Computed values

- ZrPdSb (No. 62), b is the shortest and c the longest lattice vector: r2SCAN lattice constant a 6.844 Å, lattice constant b 4.333 Å, lattice constant c 7.978 Å [lab value: a = 6.814, b = 4.289, c = 7.87 Å (diffraction, on the paper's own axes)]
- Ca-Sn co-doped wurtzite GaN with 25% Ca and 25% Sn on the cation sites, fully relaxed, single Ga24Ca12Sn12N48 SQS: r2SCAN (remark: not checked against measurements) lattice constant a 3.423 Å, lattice constant c 5.432 Å
- polar orthorhombic Hf0.5Zr0.5O2 with Ce substituting for 6.25% of the cations, (001)-oriented film at -1% biaxial strain, single Hf15Zr15Ce2O64 special quasirandom structure: PBEsol (remark: not checked against measurements) lattice constant a 5.208 Å, lattice constant b 5.011 Å, lattice constant c 5.120 Å
- Ga-substituted wurtzite ZnO (cation-site fraction 8.33%) with compensating cation vacancies (cation-site fraction 4.17%), fully relaxed, single Zn42Ga4O48 SQS: HSE06 (remark: not checked against measurements) lattice constant a 3.251 Å, lattice constant c 5.202 Å
- layered h-AlN (constrained flat) with 12.5 cat.% Zn and charge-compensating nitrogen vacancies (4.17% of N sites), fully relaxed, single Al42Zn6N46 SQS: r²SCAN+rVV10 (remark: not checked against measurements) lattice constant a 3.317 Å, lattice constant c 4.165 Å
- anatase TiO2 co-doped with 2 Ga and 1 Mo on Ti sites per 8 formula units, lowest-energy arrangement identified, unstressed, Cm, a ≤ b in the ideal anatase setting: r²SCAN+rVV10 (remark: not checked against measurements) lattice constant a 3.760 Å, lattice constant b 3.776 Å, lattice constant c 9.649 Å, volume per formula unit 34.24 Å³, largest deviation of a cell angle from 90° 0.2 degrees
- SnP (No. 107): RPBE lattice constant a 3.891 Å, lattice constant c 6.205 Å [lab value: a = 3.831, c = 5.963 Å (GeP type, tetragonal, high-pressure phase quenched to ambient, powder X-ray diffraction)]
- (Y, Al) co-substituted perovskite SrTiO3 (2 Y on Sr sites and 2 Al on Ti sites per 8 formula units), stress-free P1 structure, one SQS configuration, axes of the pseudocubic cell with a ≤ b ≤ c: r²SCAN+rVV10 (remark: not checked against measurements) lattice constant a 3.838 Å, lattice constant b 3.846 Å, lattice constant c 3.849 Å, volume per formula unit 56.82 Å³, mean bond angle at the anions that join octahedra 163.8 degrees, largest deviation of a cell angle from 90° 0.1 degrees
- wurtzite Ga0.75Sc0.25N doped with 8.33% Y on the cation sites, fully relaxed, single Ga32Sc12Y4N48 SQS: r²SCAN+rVV10 (remark: not checked against measurements) lattice constant a 3.327 Å, lattice constant c 5.199 Å
- rutile TiO2 supercell (8 formula units) containing 1 oxygen vacancy and 2 Al substituting for Ti, lowest arrangement found, (101) film at 0% biaxial strain, space group Cm, the ideal rutile cell's axes: LDA (remark: not checked against measurements) lattice constant a 4.504 Å, lattice constant b 4.504 Å, lattice constant c 2.927 Å, volume per formula unit 29.68 Å³, largest deviation of a cell angle from 90° 1.7 degrees
- layer-ordered Sc-substituted GaN (layered hexagonal, no buckling allowed, 25 cation% Sc in total, all in alternate basal planes), Ga36Sc12N48 cell at its equilibrium lattice parameters: LDA lattice constant a 3.398 Å, lattice constant c 4.494 Å
- zinc blende AlN with Zn on 16.7% of the cation sites and Zr on 16.7% of the cation sites, stress-free, one quasi-random Al32Zn8Zr8N48 cell: LDA (remark: not checked against measurements) lattice constant a 4.467 Å
- polar orthorhombic (Pca21) Hf0.5Zr0.5O2 with Al on 6.25% of the cation sites and compensating vacancies on 1.56% of the O sites, (001) film at +2% biaxial strain, one quasi-random Hf15Zr15Al2O63 cell: LDA (remark: not checked against measurements) lattice constant a 5.282 Å, lattice constant b 5.077 Å, lattice constant c 4.943 Å
- orthorhombic Pca2_1 Hf0.5Zr0.5O2 with Y and Gd on 3.12% and 3.12% of the cation sites and compensating V_O on 1.56% of the O sites, fully relaxed, single Hf15Zr15YGdO63 SQS: LDA (remark: not checked against measurements) lattice constant a 5.210 Å, lattice constant b 5.013 Å, lattice constant c 5.043 Å
- Si-doped polar orthorhombic (Pca2_1) HfO2 with Si on 3.12% of the cation sites and uncompensated vacancies on 1.56% of the O sites, fully relaxed, single Hf31SiO63 SQS: PBEsol (remark: not checked against measurements) lattice constant a 5.229 Å, lattice constant b 5.000 Å, lattice constant c 5.014 Å
- BaOs2P2 (No. 139): r2SCAN lattice constant a 4.052 Å, lattice constant c 12.277 Å